r²SCAN gives the (110) surface of spinel Cu2GeO4 in I41/amd a surface energy of 1.21 J/m2.
diffusion Monte Carlo on cohesion (with LDA's fixed nodes) predicts that Sc2Ba3O6 in I4/mmm has a cohesive energy by diffusion Monte Carlo of 6.08 eV per atom.
r2SCAN+rVV10 predicts that MnPbBaS4 in Fdd2 has a volume of 27.5 Å³/atom.
spin-polarised G0W0 from HSE06 (with r2SCAN+U's spin-orbit coupling added) gives VSi2O6 in C2/c a splitting of the conduction edge between the spins by G0W0 from HSE06 with spin-orbit coupling of 0.60 eV, a band gap by G0W0 from HSE06 with spin-orbit coupling of 3.52 eV and a margin from the conduction edge up to the lowest empty d level by G0W0 from HSE06 with spin-orbit coupling of 0.00 eV.
rev-vdW-DF2 predicts that PtSe in R-3m has a density of 11.46 g/cm³ and a states at Fermi level of 0.562 per eV per atom.
r²SCAN predicts that CoZrSi in Pnma has a bulk modulus of 165 GPa.
r²SCAN gives Ni9Na5O16 in P2/m a net magnetic moment of 0.17 μB/atom.
the RPA on a reaction (on r2SCAN's orbitals, with some energies from r2SCAN) predicts that VMn3P4 in Pm (remark: from its rivals) has a mean voltage with Li down to 0.05 V by the RPA of 0.69 V.
r2SCAN+rVV10 predicts that Pb2Cs2O3 in I2_13 has a bulk modulus of 24 GPa.
r²SCAN predicts that IrLu2Ge2 in C2/m has a formation energy of -0.97 eV/atom.
r2SCAN+rVV10 gives La5SbTe5 in C2/m a bulk modulus of 47 GPa.
r²SCAN predicts that Li2AgP in P63/mmc has a volume of 15.6 Å³/atom.
r2SCAN+rVV10 gives Au2I3Br in P-1 a net magnetic moment of 0.00 μB/atom.
r²SCAN predicts that the (10-10) surface plane of Ta4Ba3O12 in P-6m2 (remark: may be polar) has a surface energy of 1.15 J/m2.
r²SCAN predicts that Ca5Y3Se8 in R-3m has a volume of 25.0 Å³/atom.
r²SCAN predicts that Th6Mn23 in Fm-3m has a volume of 18.3 Å³/atom. As measured, it has a volume of 16.93 Å³/atom (diffraction).
r²SCAN gives rhombohedral perovskite barium cerate a theoretical band gap of 2.52 eV. As measured, BaCeO3 (Pnma) has an optical gap of 3.1 eV (powder, onset of absorption edge, air-annealed, optical transmission).
r²SCAN predicts that ZnBa2N2 in I4/mmm has a net magnetic moment of 0.00 μB/atom.
r²SCAN gives CuGeAsSe in R3m a density of 5.54 g/cm³, an energy above competing phases of -4 meV/atom, a cohesive energy of 3.48 eV/atom and a states at Fermi level of 0.12 per eV per atom.
r2SCAN+rVV10 predicts that the (100) surface plane of Cd4Se3S in Pmn2_1 has a surface energy of 0.46 J/m2.
vdW-DF-cx predicts that In3BiTe2 in I4/mmm has a volume of 29.7 Å³/atom.
r²SCAN gives the (001) surface of Li2Nd3In4 in C2/m a work function of 3.71 eV.
r²SCAN predicts that NbSnSe2 in P-6m2 has a formation energy of -0.76 eV/atom.
r²SCAN gives the (101) surface plane of SnTi5Sb2 in I4/mcm a work function of 4.00 eV.
HSE predicts that La3SiO2N3 in Fmm2 has a volume of 14.2 Å³/atom.
r²SCAN gives NiCrP in Pnma a shear modulus of 98 GPa and a Young's modulus of 247 GPa.
r²SCAN predicts that RhLi3H4 in Cmcm has a net magnetic moment of 0.00 μB/atom.
the RPA on formation and cohesion (on r2SCAN's orbitals) gives AlBe4Ni in F-43m a cohesive energy by the RPA of 3.66 eV per atom and a formation energy by the RPA of -0.284 eV per atom.
r²SCAN gives the (210) surface plane of antiperovskite BiCa3N a surface energy of 1.05 J/m2.
r²SCAN predicts that NaC6H3O4N2·2H2O in P-1 has a density of 1.69 g/cm³, an energy above competing phases of 164 meV/atom and a cohesive energy of 4.80 eV/atom.
optB86b-vdW predicts that HgHf in P4/nmm has a volume of 21.2 Å³/atom.
r²SCAN predicts that the (0001) surface of Ti2NH in P3m1 has a surface energy of 1.93 J/m2.